compound	space group	case	functional	remark	result	expt.
K2Sn2S5	C2/c	geometry optimized at the r²SCAN+rVV10 level	CAM-B3LYP	-	theoretical min. direct gap 5.09 eV	-
rock-salt HfN	Fm-3m	-	PBE+D3	-	elastic modulus C33 617 GPa; elastic modulus C44 118 GPa; elastic modulus C66 118 GPa	C44 = 150 GPa (rock salt)
corundum-type Mg4Ta2O9	-	-	r²SCAN	of the electrons alone, at long wavelengths	refractive index n 1.88; birefringence 0.0170	-
rhombohedral Sb2Te3	R-3m	-	HSEsol	the highest of several in any direction	νLO(Γ) 172 cm^-1	-
VMoO5	P4/n	-	B3LYP	in its own antiferromagnetic order	magnetic moment per atom 0.0 μB per atom	-
A15 Nb3Ir	-	-	HSEsol	-	formation energy per atom -0.6 eV/atom	-
EuCdGeSe4	Ama2	-	B3LYP	in its own antiferromagnetic order	magnetic moment per atom 0.0 μB per atom	-
LiEuPSe4	Ama2	-	optB88-vdW	-	lattice constant a 9.772 Å; unit cell dimension b 9.875 Å; cell parameter along the c axis 7.361 Å	a = 10.559, b = 10.415, c = 6.492 Å (crystal structure refinement, on the paper's own axes)